Calculated properties

Within HSE06 hybrid DFT, NbRh2Sn (No. 139) is found to have a theoretical band gap of 0.00 eV.
K4Li3NaS2Se2 (No. 42) was studied in vdW-DF-cx, where its theoretical band gap equals 2.74 eV.
La6O4PbSn (No. 65) was studied in DFT (PBEsol), where its theoretical band gap equals 0.00 eV.
La2NiCuC (P4/mmm) was studied in HSE06 hybrid DFT, where its theoretical band gap equals 0.00 eV.
Within HSE06 hybrid DFT, Cu3Ni2Pt (No. 187) is found to have a theoretical band gap of 0.00 eV.
Within SCAN, AlN3Sc2 (No. 139) is found to have a theoretical band gap of 0.64 eV.
Within HSE06 hybrid DFT, InAl2As2Sb (Pm) is found to have a theoretical band gap of 0.87 eV.
Within HSE06 hybrid DFT, YV2Ga2 (I4/mmm) (at 20 GPa) is found to have a theoretical band gap of 0.00 eV.
Within HSE06 hybrid DFT, AgAs2BaZn (No. 119) is found to have a theoretical band gap of 0.00 eV.
Within HSE12s, BaLaGa4 (P6/mmm) is found to have a theoretical band gap of 0.00 eV.
HfSeTe (No. 216) was studied in r2SCAN meta-GGA (remark: doubtful: the gap is so narrow that the bands may be crossed or inverted), where its theoretical band gap equals 0.04 eV.
Within AM05, eta-AuSn4 (No. 68) (ε_[001] = +1.6%, uniaxial) is found to have a theoretical band gap of 0.00 eV.
BaFSe2Y (No. 123) ((001) biaxial strain, ε = -3%) was studied in rev-vdW-DF2, where its theoretical band gap equals 1.34 eV.
Within HSE06 hybrid DFT, Br3CdCl3RbSb (No. 1) is found to have a theoretical band gap of 3.99 eV.
Within HSE06 hybrid DFT, HfInTi (No. 129) is found to have a theoretical band gap of 0.00 eV.
Within DD-r²SCANH, SSe2Y2 (No. 71) ((100) biaxial strain, ε = -3%) is found to have a theoretical band gap of 2.22 eV.
MgCd3S4 (I-42m) was studied in HSE06 hybrid DFT, where its theoretical band gap equals 2.65 eV.
Within optB88-vdW, Ga2In3P2Sb3 (No. 160) (ε_[0001] = -0.5%, uniaxial) is found to have a theoretical band gap of 0.00 eV.
Within HSE06 hybrid DFT, PtPdZn (I4mm) is found to have a theoretical band gap of 0.00 eV.
Within r²SCAN0, Cu2GaInTe4 (No. 82) is found to have a theoretical band gap of 2.35 eV. Experiment gives Cu2GaInTe4 (alloy, I-42d) a band gap of 1.27 eV (film, optical absorption).
Within TPSS, Ag2GeTe3 (No. 44) is found to have a theoretical band gap of 0.00 eV. Experimentally, Ag2GeTe3 (phase not stated) has a band gap of 0.25 eV (electrical).
Within mBJ, MgS7SeZn7 (No. 156) is found to have a theoretical band gap of 3.33 eV.
C2Nb3 (No. 160) was studied in r2SCAN meta-GGA, where its theoretical band gap equals 0.00 eV.
Within HSE06 hybrid DFT, CsMgP (P4/nmm) is found to have a theoretical band gap of 2.04 eV.
BeCd3S3Te (No. 160) was studied in WC, where its theoretical band gap equals 1.04 eV.
ZnZrO3 (Pnma) was studied in GW (G0W0 from r²SCAN), where its theoretical band gap equals 4.71 eV.
Al2GaP3 (No. 119) was studied in PBE0, where its theoretical band gap equals 2.91 eV.
Within HSE06 hybrid DFT, Au2BaP4 (No. 71) (constrained to the BaNi2P4 lattice) is found to have a theoretical band gap of 0.00 eV.
Within HSE06 hybrid DFT, CdRh3 (No. 194) is found to have a theoretical band gap of 0.00 eV.
Within HSE06 hybrid DFT, CdAsP (C2) is found to have a theoretical band gap of 1.19 eV.
MgS2Sn (No. 186) was studied in r²SCAN0, where its theoretical band gap equals 2.46 eV.
Within DD-r²SCANH, rock-salt SrS (Fm-3m) (+1.6% uniaxial strain along [111]) is found to have a theoretical band gap of 4.14 eV. As measured, unstrained SrS (rock salt, Fm-3m) has a band gap of 4.3 eV (indirect).